DFT results

Compound & Space group & System & experiment & Functional & Remark & Result \\
\hline
orthorhombic Zn2SnGeAs4 & Ama2 & - & - & PET-OMat-S (machine-learned potential) & - & polycrystalline transverse sound velocity 2.376 km s⁻¹; θ_D from the mean sound velocity 269.0 K \\
MnS & Fm-3m & - & - & DFT (r2SCAN) & not the ground state & magnetic moment 2.5 Bohr magnetons per atom \\
C15 LaNi2 & - & - & - & DFT (r2SCAN) & - & mean density of states in a window of roughly ±0.2 eV centred on E_F 0.565 states/eV per atom \\
tetragonal AgMg5 & I4/mcm & fixed AgCd5 cell & - & TM & - & mean density of states in a window of roughly ±0.4 eV centred on E_F 0.387 states/eV per atom \\
tetragonal Ca2MgAg4Cd3 & P-4m2 & - & - & DFT (r2SCAN) & - & formation enthalpy -0.2 eV/atom \\
Au3Al & I4/mcm & - & - & DFT-PBEsol & - & calculated bandgap energy 0.0 eV \\
orthorhombic CBr2Se4 & Pna21 & 1.5 GPa & CBr2Se4 (Pna21): a = 21.169, b = 4.176, c = 8.496 Å (diffraction, on the paper's own axes) & r²SCAN+D3(BJ) & - & length of lattice vector a 20.45 Å; lattice constant b 3.971 Å; lattice constant c 8.533 Å; mass density 4.676 g/cm^3; mean nearest-neighbor separation 2.121 Å; smallest first-neighbour distance of carbon 1.832 Å \\
CrOCl & - & 2D form, ΔL/L_0 = +1% along the in-plane direction orthogonal to a shortest lattice vector, other dimensions clamped & - & PET-OMat-S (machine-learned potential) & - & strain energy 1.100 meV atom⁻¹; σ_2D (uniaxial, tensile positive) 1.604 N/m \\
B2 TiPd & - & 5 GPa & TiPd (Pm-3m) at ambient pressure: volume = 16.08 Å³/atom (diffraction) & DFT (LDA) & - & volume per atom 15 Å³ per atom \\
tetragonal Mo8Cr & I4/mmm & - & - & DFT (r2SCAN) & - & mass density 9.951 g/cm^3; mean nearest-neighbor separation 2.679 Å; length of lattice vector a 9.356 Å; lattice constant c 3.125 Å; mean Mo-site bond distance (CN = 14) 2.885 Å \\
orthorhombic Co5Cu7 & Cmmm & - & - & SevenNet-l3i5 (machine-learned potential) & without LO-TO splitting & highest optical phonon frequency at Γ 292 1/cm \\
Ba2Ir3O8 & C2/m & +2.4% biaxial strain in the (001) plane, other dimensions held & - & DFT (r2SCAN) & - & strain energy 12.81 meV atom⁻¹; average of the two in-plane principal stresses (tension taken as positive) 5.716 GPa \\